monoclinic GaAl2AsSb2 (#6) by PBE -> longitudinal speed of sound in a polycrystal 4.645 km/s, transverse speed of sound in a polycrystal 2.692 km/s, elastic Debye temperature 293.4 K
orthorhombic IrNiSi2 (#31), +3% (001) biaxial strain by PET-OMAD-S (machine-learned potential) -> volume 13.4 Å³ per atom
cubic silicon (#206) by LDA (remark: doubtful; without LO-TO splitting) -> top optical phonon 476 cm⁻¹ [observed: Si (diamond cubic, Fd-3m): highest zone-centre phonon 520 cm⁻¹ (single crystal, micro-Raman)]
rhombohedral MgZnGaAl3O8 (#160), +0.8% (0001) biaxial strain by PBEsol -> energy relative to the unstrained cell 1.389 meV/atom, mean in-plane stress, positive in tension 3.146 GPa
cubic NiAl2 (#225), lattice parameters set to RhAl2 values by LDA -> lowest optical phonon at the zone centre (negative if imaginary) 227.3 cm⁻¹
rhombohedral Al4NPAs2 (#160) by PET-OMAD-S (machine-learned potential) -> volume 18.9 Å³ per atom
orthorhombic MoCo2B4 (#71), +3% (010) biaxial strain by AM05 -> volume 8.3 Å³ per atom [observed: unstrained MoCo2B4 (Immm): volume 8.34 Å³/atom (diffraction)]
orthorhombic Pb2ScVO6 (#38) by SevenNet-l3i5+D3(BJ) (machine-learned potential) -> bulk modulus 85 GPa
monoclinic Ti2TaCo3 (#8) by PBEsol -> energy of formation -0.19 eV per atom
tetragonal PTO, +2.4% (001) biaxial strain by PBEsol -> lattice constant a 3.968 Å, mean distance to the nearest neighbour 2.023 Å, shortest distance from Pb to its first shell of neighbours 2.536 Å [observed: unstrained PbTiO3 (tetragonal perovskite, P4mm): a = 3.903, c = 4.144 Å (298 K)]
NiCu3 (Cmme) by PBEsol -> density of states within about 0.2 eV of the Fermi level 0.655 states/eV per atom, spin polarisation near the Fermi level -27.10 %, largest spin moment on one atom 0.237 μB
tetragonal MnFe2Ni9 (#123), -1.5% (110) biaxial strain by PBEsol -> lattice constant a 3.490 Å, lattice constant c 10.32 Å, density 9.183 g/cm³, mean distance to the nearest neighbour 2.432 Å, shortest distance from Fe to its first shell of neighbours 2.430 Å, longest distance from Fe to its first shell of neighbours 2.500 Å